Crystal	Space group	Case	Theory	Remark	Result	experiment
WTaS2Se2	P-6m2	-	PBE+D3(BJ)	-	a 3.283 Å; lattice parameter c 12.41 Å	-
Au2IS3	No. 166	-	DFT (PBEsol)	-	a 7.479 Å; lattice parameter c 17.48 Å	-
LiN3Si2	No. 36	-	DFT (PBE)	-	a 9.267 Å; b lattice parameter 5.324 Å; lattice parameter c 4.812 Å; density ρ 2.941 g/cm³; mean nearest-neighbour distance 1.780 Å; smallest interatomic separation 1.691 Å	a = 9.213, b = 5.298, c = 4.78 Å (293 K, powder XRD, on the paper's own axes)
InGa3O6	Cm	Pb substituting for Ga (site 2 of 3), 11.1% Pb	DFT (PBE)	-	a 12.88 Å; b lattice parameter 3.223 Å; lattice parameter c 6.196 Å; mean distance between the dopant and its 4 nearest neighbours 2.192 Å; ΔV/V (per-atom volumes) 4.677 %	-
O5SbTa	No. 6	-	DFT-LDA	-	a 3.838 Å; b lattice parameter 3.813 Å; lattice parameter c 6.691 Å; density ρ 6.708 g/cm³; mean nearest-neighbour distance 1.913 Å; mean separation ⟨d⟩ between tantalum and its 6 closest neighbors 1.982 Å	-
K2WO4	P-1	V substituting for W, 1 in 4	DFT (PBEsol)	-	a 6.092 Å; b lattice parameter 6.850 Å; lattice parameter c 7.513 Å; mean distance between the dopant and its 4 nearest neighbours 1.716 Å; ΔV/V (per-atom volumes) -1.185 %	-
AlB2Mn2 MAB phase	-	substitutional iron impurity at the manganese site (FeMn), 1 in 10	DFT (PBEsol)	-	a 2.871 Å; b lattice parameter 11.00 Å; lattice parameter c 2.806 Å; mean distance between the dopant and its 6 nearest neighbours 2.117 Å; ΔV/V (per-atom volumes) 0.341 %	-
ordered GeSe0.75Te0.25	-	substitutional gallium impurity at the germanium site (GaGe) (next to 2 Se and 1 Te) in a sheet, 1 in 16	DFT (PBEsol)	doubtful: the k-mesh, or the interpolation on it, may be too coarse	a 8.002 Å; b lattice parameter 8.192 Å; thickness between the outermost atoms 2.988 Å	-
PtS4Te4Zr3	No. 6	substitutional arsenic impurity at the sulfur site (AsS) (site 1 of 4), 1 in 8	r2SCAN+D3(BJ)	-	a 6.527 Å; b lattice parameter 3.792 Å; lattice parameter c 12.55 Å; mean distance between the dopant and its 3 nearest neighbours 2.635 Å; ΔV/V (per-atom volumes) -0.389 %	-
AlGaInP3	No. 156	-	DFT (PBEsol)	-	a 3.943 Å; lattice parameter c 19.54 Å	-
Ni6CuAl	P4/mmm	-	DFT (PBEsol)	-	a 3.502 Å; lattice parameter c 7.013 Å	-
ordered Cd0.5Hg0.5Te	No. 160	substitutional indium impurity at the mercury site (InHg), 1 in 7	r2SCAN meta-GGA	-	a 4.668 Å; lattice parameter c 22.78 Å; mean distance between the dopant and its 4 nearest neighbours 2.855 Å; ΔV/V (per-atom volumes) 1.150 %	-
Cd2S3Te3Zn4	No. 8	substitutional iodine impurity at the tellurium site (ITe) (site 2 of 3), 1 in 9	r2SCAN meta-GGA	-	a 13.89 Å; b lattice parameter 4.219 Å; lattice parameter c 11.86 Å; mean distance between the dopant and its 4 nearest neighbours 2.884 Å; ΔV/V (per-atom volumes) 1.290 %	-
NbSi4W	No. 12	substitutional tantalum impurity at the niobium site (TaNb), 1 in 6	DFT (PBE)	-	a 8.665 Å; b lattice parameter 3.258 Å; lattice parameter c 6.513 Å; mean distance between the dopant and its 10 nearest neighbours 2.681 Å; ΔV/V (per-atom volumes) -0.013 %	-
Ge2HfO8Zr	No. 82	substitutional antimony impurity at the germanium site (SbGe) (site 1 of 2), 1 in 4	DFT (PBE)	-	a 4.991 Å; lattice parameter c 10.66 Å; mean distance between the dopant and its 4 nearest neighbours 2.025 Å; ΔV/V (per-atom volumes) 3.847 %	-
Sn3SiO8	Cmmm	Cl substituting for O (next to 1 Si and 2 Sn), 1 in 16	DFT (PBE)	-	a 7.191 Å; b lattice parameter 6.654 Å; lattice parameter c 6.245 Å; mean distance between the dopant and its 3 nearest neighbours 2.438 Å; ΔV/V (per-atom volumes) 9.656 %	-
CoNi3Si2	Pmc21	As substituting for Si (next to 4 Co and 6 Ni), 1 in 8	r2SCAN meta-GGA	-	a 3.649 Å; b lattice parameter 7.001 Å; lattice parameter c 5.056 Å; mean distance between the dopant and its 10 nearest neighbours 2.429 Å; ΔV/V (per-atom volumes) 1.675 %	-
CGePbSi	No. 160	-	DFT (PBEsol)	-	a 3.821 Å; lattice parameter c 18.72 Å; density ρ 6.731 g/cm³; mean nearest-neighbour distance 2.113 Å; smallest interatomic separation 1.870 Å	-
FPPb2	No. 166	-	r2SCAN meta-GGA	-	a 4.145 Å; lattice parameter c 18.37 Å	-
ordered Ga0.5Al0.5N	No. 8	-	DFT (PBE)	-	a 11.65 Å; b lattice parameter 3.173 Å; lattice parameter c 5.490 Å; density ρ 4.626 g/cm³; mean nearest-neighbour distance 1.918 Å; ∠(a, c) of the conventional cell 118.1 degrees	-
Fe3Ni2	-	(110) film, about 8 Å thick ({321} on the underlying cubic axes)	DFT (PBEsol)	-	a 2.421 Å; b lattice parameter 6.071 Å; mean nearest-neighbour distance 2.333 Å; thickness between the outermost atoms 6.685 Å	-
Y2Sc2InN5	R-3m	Se substituting for N (next to 6 Sc), 20% Se	r2SCAN meta-GGA	-	a 3.425 Å; lattice parameter c 42.93 Å; mean distance between the dopant and its 6 nearest neighbours 2.715 Å; ΔV/V (per-atom volumes) 12.16 %	-
Ga3InSe2Te2	No. 156	-	PBE+D3(BJ)	-	a 4.006 Å; lattice parameter c 16.29 Å	-
CoO4Rh2	No. 141	-	DFT (PBEsol)	-	a 5.959 Å; lattice parameter c 8.427 Å	-
Mg2SnSiO6	R3	Au substituting for Mg (site 1 of 2), 1 in 8	DFT (PBEsol)	-	a 5.072 Å; lattice parameter c 13.78 Å; mean distance between the dopant and its 6 nearest neighbours 2.277 Å; ΔV/V (per-atom volumes) 2.157 %	-
GeOsV6	No. 200	substitutional gallium impurity at the germanium site (Ga_Ge), 1 in 4	DFT (PBE)	-	a 4.775 Å; mean distance between the dopant and its 12 nearest neighbours 2.686 Å; ΔV/V (per-atom volumes) 0.093 %	-
ZrN	I4/mmm	under -0.75% of biaxial strain in the (001) plane	DFT (PBE)	-	a 3.224 Å; lattice parameter c 4.608 Å	-
CN3Nb2Ti2	No. 139	substitutional oxygen impurity at the nitrogen site (ON) (next to 2 Nb and 4 Ti), 1 in 12	DFT-LDA	-	a 4.309 Å; lattice parameter c 8.579 Å; mean distance between the dopant and its 6 nearest neighbours 2.254 Å; ΔV/V (per-atom volumes) 0.305 %	-
BiLa2O6Ti	No. 146	-	DFT (PBE)	-	a 5.967 Å; lattice parameter c 16.01 Å	-
ordered Ge0.25Si0.75	No. 63	substitutional phosphorus impurity at the silicon site (PSi) (next to 1 Ge and 3 Si), 1 in 24	DFT (PBEsol)	-	a 7.745 Å; b lattice parameter 10.90 Å; lattice parameter c 3.885 Å; mean distance between the dopant and its 4 nearest neighbours 2.359 Å; ΔV/V (per-atom volumes) -0.667 %	-
InGaAlSb3	P3m1	under +1% of biaxial strain in the (0001) plane (on the ordered crystal's own axes)	DFT (PBE)	-	a 4.548 Å; lattice parameter c 10.96 Å	-
Li2NbO6Ta	No. 146	substitutional magnesium impurity at the lithium site (MgLi) (site 1 of 2), 1 in 8	DFT (PBE)	-	a 5.202 Å; lattice parameter c 13.98 Å; mean distance between the dopant and its 6 nearest neighbours 2.128 Å; ΔV/V (per-atom volumes) 0.635 %	-